{"formula": "Y2CaSe4", "sg": "P3m1, No. 156", "case": "P = 1.5 GPa", "xc": "HSE06@PBE", "calculated smallest direct gap [eV]": 1.554}
{"formula": "beta-NaS", "case": "uniaxially strained by +1% along [0001]", "xc": "HSE", "calculated smallest direct gap [eV]": 2.323}
{"formula": "CsSi", "sg": "I41/acd, No. 142", "case": "+2.25% (100) biaxial strain", "xc": "GGA-PBE", "calculated smallest direct gap [eV]": 1.120}
{"formula": "Pb2TiSnO6", "sg": "P4mm, No. 99", "xc": "r²SCAN", "calculated smallest direct gap [eV]": 2.428}
{"formula": "Hf2ZrSnO8", "sg": "Pmm2, No. 25", "xc": "GW (G₀W₀@PBE)", "calculated smallest direct gap [eV]": 3.955}
{"formula": "La2YLuO6", "sg": "Pm", "xc": "r²SCAN+D3(BJ)", "calculated smallest direct gap [eV]": 4.541}
{"formula": "GaAl3N4", "sg": "P-43m", "xc": "revTPSS", "calculated smallest direct gap [eV]": 3.333, "measured": "Al0.75Ga0.25N (alloy, wurtzite, P63mc): band gap = 5.25 eV (film, 300 K, deep-UV photoluminescence)"}
{"formula": "Sr2HfPbO6", "sg": "Fm-3m, No. 225", "case": "P = 5 GPa", "xc": "LDA (VWN)", "calculated smallest direct gap [eV]": 2.977}